- orthorhombic Ti5Nb3 (space group Pmm2, No. 25): PBEsol+DMFT at 600 K with a fixed double counting, paramagnetic DMFT-calculated electronic gap of the paramagnet 0.0 eV, DFT+DMFT mass enhancement factor 1.20, γ_DMFT per f.u. 41.0 mJ/(mol K²), largest instantaneous local magnetic moment along one axis from DMFT 1.76 μB, maximum persistent local magnetic moment along one axis in the paramagnetic state (DMFT) 0.30 μB
- BaSF (space group Cmce): DFT (r2SCAN) V/N 24 Å³ per atom; vs measured: BaSF (C2/m): volume = 22.68 Å³/atom (293 K, diffraction)
- tetragonal Ti2Si (space group I4/mcm, No. 140), (101) facet: DFT (r2SCAN) surface formation energy 2.3 J m-2
- tetragonal tungsten bronze Ba3Ta5O15, (110) facet: DFT (r2SCAN) work function φ 2.4 eV
- orthorhombic Si2BP (space group I212121, No. 24), (100) facet: DFT (r2SCAN) IP 5.2 eV
- Pb4Zr3TiO12 (space group I4mm): r2SCANh magnetization M 0.0 μ_B/atom
- La3Mn2S6Br (space group P21): DFT (r2SCAN) maximum magnetic moment on an individual atom 4.25 μB, saturation magnetization 0.00 T, energetic preference for ferromagnetism over the lowest-lying alternative ordering -40 meV per magnetic atom
- rhombohedral Ba2Mg(BO3)2 (space group R-3m, No. 166): DFT (r2SCAN) V/N 12 Å³ per atom; vs measured: volume = 12.38 Å³/atom (diffraction)
- rhombohedral Hf4CN3 (space group R-3m, No. 166): a learned potential, quasi-harmonic to first order, on a structure that the potential relaxed and DFT didn't thermal expansion coefficient along the c axis at room temperature from a machine-learned potential 6.0 ppm/°C
- diaspore (AlO(OH)) (space group Pnma): r2SCAN+rVV10 mass per unit volume 3.41 g/cc, E_hull (compound itself excluded from the hull) -22 meV per atom, cohesive energy Ec 5.49 eV/atom; vs measured: density = 3.378 g/cm³ (diaspore, X-ray)
- trigonal CuTaNbS4 (space group P3m1, No. 156): DFT (r2SCAN) magnetization M 0.0 μ_B/atom
- tetragonal CuZn2GaS4 (space group I-42m, No. 121), (102) facet: DFT (r2SCAN) surface formation energy 0.6 J m-2
- LiCuTe (space group F-43m): DFT (r2SCAN) V/N 19 Å³ per atom
- orthorhombic BaCdS2 (space group Pnma, No. 62), (102) facet: DFT (r2SCAN) surface formation energy 0.6 J m-2
- monoclinic yttrium trinitrate (Y(NO3)3) (space group P21/c, No. 14): an optimally tuned hybrid (PBE-based, with a spin-orbit correction) calculated direct–fundamental bandgap difference (optimally tuned hybrid functional) 0.00 eV
- tetragonal Ag2ZnSiTe4 (space group I-4, No. 82): DFT (r2SCAN) magnetization M 0.0 μ_B/atom
- kesterite CZGeS (space group I-4, No. 82): r2SCAN+rVV10 formation energy -0.6 eV/atom
- cubic zinc selenate (ZnSeO4) (space group F-43m, No. 216): the RPA on the bulk modulus (on r2SCAN's orbitals) RPA bulk modulus 68.2 GPa
- PdSe (space group P42/mbc), (110) surface: DFT (r2SCAN) surface formation energy 0.8 J m-2
- cubic Rb2LiFeF6 (space group Fm-3m, No. 225): r2SCAN+U maximum magnetic moment on an individual atom 4.10 μB, saturation magnetization 0.00 T, energetic preference for ferromagnetism over the lowest-lying alternative ordering -1 meV per magnetic atom
- monoclinic Tl3BS3 (space group P21/m, No. 11): a fit to the RPA's screening (on r2SCAN's bands) inverse screening radius 1.20 Å⁻¹
- monoclinic ZnSnAsP (space group Cc, No. 9), light: 520, lifetime: 1, gap: HSE06, bands: semilocal: AMSET (on r2SCAN's bands) electron mobility in the cell 5313.5 cm2/V·s, μh in the photovoltaic cell 342.5 cm2/V·s
- orthorhombic Mn2Rh (space group Cmcm, No. 63): DFT (r2SCAN) magnetization M 0.0 μ_B/atom
- orthorhombic Na2CdCl4 (space group Pbam, No. 55): hybrid DFT (HSE06) calculated band gap Eg 5.2 eV
- monoclinic AgMgGaSe3 (space group Cc, No. 9): DFT (r2SCAN) modulus of rigidity 17 GPa, modulus of elasticity in tension 46 GPa
- tetragonal ScIn7 (space group P4/mmm, No. 123): the RPA on formation and cohesion (on r2SCAN's orbitals) (remark: from fcc In) E_f (RPA) -0.118 eV/atom
- cubic ordered Mg0.75Hg0.25Te (space group P-43m, No. 215): DFT (r2SCAN) V/N 34 Å³ per atom
- P4S10 (space group P-1): r2SCAN+D4 modulus of rigidity 5 GPa, modulus of elasticity in tension 13 GPa
- cubic CuZnCr4Se8 (space group F-43m, No. 216): DFT (r2SCAN) modulus of rigidity 29 GPa, modulus of elasticity in tension 78 GPa
- cubic scandium digermanate (Sc2Ge2O7) (space group Fd-3m, No. 227), (100) facet: DFT (r2SCAN) (remark: perhaps lowered by a distortion) surface formation energy 2.1 J m-2
- orthorhombic TiRuAs (space group Ima2, No. 46): DFT (r2SCAN) (remark: the magnetic order is undecided) maximum magnetic moment on an individual atom 0.49 μB, saturation magnetization 0.08 T, unsigned degree of spin polarisation at EF 0.00 %, energetic preference for ferromagnetism over the lowest-lying alternative ordering 0.0 meV per magnetic atom
- rhombohedral KSrBr3 (space group R-3, No. 148): hybrid DFT (HSE06) calculated band gap Eg 5.8 eV